Computed values

DFT (PBEsol) run on β-cristobalite silica (I-42d), [110], [001] shear strain component = +4.5% (remark: without LO-TO splitting) finished: highest optical phonon frequency at Γ = 1105 cm^-1 [experiment: unstrained SiO2 (P42/mnm): highest zone-centre phonon 966.2 cm⁻¹ (Raman)]